- ordered Hf0.5Zr0.5S2, sheet, isotropic in-plane strain of +2%: DFT-PBE calculated minimum vertical band gap 1.233 eV
- rock-salt YN: DFT-r2SCAN calculated minimum vertical band gap 1.004 eV; vs lab value: smallest direct gap 1.45 eV (powder, optical absorption edge)